DFT results

We ran DFT-r2SCAN on Zn4SSe2Te (space group No. 21) and found that its density is 5.175 g/cm³, its mean distance to the nearest neighbour is 2.417 Å, its lattice constant a is 5.699 Å, its lattice constant b is 17.15 Å, its lattice constant c is 11.41 Å and its mean distance from the Zn site to its 4 nearest neighbours is 2.474 Å.

We ran DFT-r2SCAN on Ti2Co4GaAl (space group I-4m2) (remark: doubtful) and found that its density is 7.203 g/cm³, its mean distance to the nearest neighbour is 2.511 Å, its lattice constant a is 5.819 Å and its lattice constant c is 11.66 Å.

When AcLaTl2Te3Se (space group No. 12) (Cm order with 42% unlike pairs) is calculated with DFT-HSE06, the density is 6.710 g/cm³, the mean distance to the nearest neighbour is 3.230 Å, the lattice constant a is 16.20 Å, the lattice constant b is 9.344 Å, the lattice constant c is 9.754 Å and the β of the conventional cell is 124.0 °.

We ran DFT-PBEsol on KCNO (space group No. 57) and found that its density is 2.110 g/cm³, its mean distance to the nearest neighbour is 1.622 Å, its lattice constant a is 6.018 Å, its lattice constant b is 6.077 Å, its lattice constant c is 6.980 Å and its mean distance from the O site to its first shell of neighbours is 1.227 Å.

When Ba2Cu3Se2Te2 (space group No. 139) is calculated with DFT-r2SCAN, the density is 5.934 g/cm³, the mean distance to the nearest neighbour is 2.761 Å, the lattice constant a is 5.013 Å, the lattice constant c is 19.56 Å and the mean distance from the Cu site to its 4 nearest neighbours is 2.610 Å.

When AgGe2P3 (space group No. 44) is calculated with DFT-r2SCAN, the density is 4.582 g/cm³, the mean distance to the nearest neighbour is 2.335 Å, the lattice constant a is 3.824 Å, the lattice constant b is 11.61 Å, the lattice constant c is 5.652 Å and the mean distance from the Ag site to its 4 nearest neighbours is 2.465 Å.

When FeRh4In5 (space group No. 123) is calculated with DFT-PBEsol, the density is 10.74 g/cm³, the mean distance to the nearest neighbour is 2.747 Å, the lattice constant a is 3.147 Å, the lattice constant c is 16.25 Å and the mean distance from the Rh site to its 8 nearest neighbours is 2.761 Å.

We ran DFT-r2SCAN on NiIn2AlO6 (space group No. 146) and found that its density is 6.545 g/cm³, its mean distance to the nearest neighbour is 1.955 Å, its lattice constant a is 5.187 Å, its lattice constant c is 13.44 Å and its mean distance from the Ni site to its 6 nearest neighbours is 1.990 Å.

We ran DFT-HSE06 on Cd3HgSe4 (space group No. 160) and found that its density is 6.087 g/cm³, its mean distance to the nearest neighbour is 2.663 Å, its lattice constant a is 4.352 Å, its lattice constant c is 42.60 Å and its mean distance from the Hg site to its 4 nearest neighbours is 2.671 Å.

We ran DFT-r2SCAN on Sr2Pt4AgAs3 (space group No. 115) and found that its density is 10.57 g/cm³, its mean distance to the nearest neighbour is 2.677 Å, its lattice constant a is 4.488 Å, its lattice constant c is 10.04 Å and its mean distance from the As site to its first shell of neighbours is 2.560 Å.

We ran DFT-PBEsol on AsSbSeTe2 (space group No. 5) and found that its density is 6.248 g/cm³, its mean distance to the nearest neighbour is 2.619 Å, its lattice constant a is 10.28 Å, its lattice constant b is 7.920 Å, its lattice constant c is 7.186 Å and its β of the conventional cell is 105.4 °.

We ran DFT-r2SCAN on MgY2Zn2Cd2 (space group No. 2) (P-1 order with 29% unlike pairs) and found that its density is 5.990 g/cm³, its mean distance to the nearest neighbour is 2.779 Å, its lattice constant a is 5.745 Å, its lattice constant b is 7.425 Å and its lattice constant c is 8.157 Å.

When Sn2As2Se5 (space group No. 156) is calculated with r2SCAN+rVV10, the density is 5.826 g/cm³ and the mean distance to the nearest neighbour is 2.747 Å.

We ran DFT-r2SCAN on BeFe2Si (space group No. 123) and found that its density is 6.484 g/cm³, its mean distance to the nearest neighbour is 2.302 Å, its lattice constant a is 2.708 Å, its lattice constant c is 5.197 Å and its mean distance from the Fe site to its 14 nearest neighbours is 2.467 Å.

We ran rev-vdW-DF2 on RbMnP (space group No. 129) (remark: doubtful: this method may have relaxed the cell to another structure than the given one) and found that its density is 3.359 g/cm³, its mean distance to the nearest neighbour is 2.680 Å, its lattice constant a is 3.919 Å, its lattice constant c is 11.03 Å and its mean distance from the P site to its 4 nearest neighbours is 2.331 Å. In experiments on it, a = 4.284 Å (292 K, neutron powder diffraction).

We ran rVV10 on CaRuAs (space group No. 129) and found that its density is 5.831 g/cm³, its mean distance to the nearest neighbour is 2.711 Å, its lattice constant a is 4.250 Å, its lattice constant c is 6.813 Å and its mean distance from the Ca site to its 8 nearest neighbours is 3.089 Å.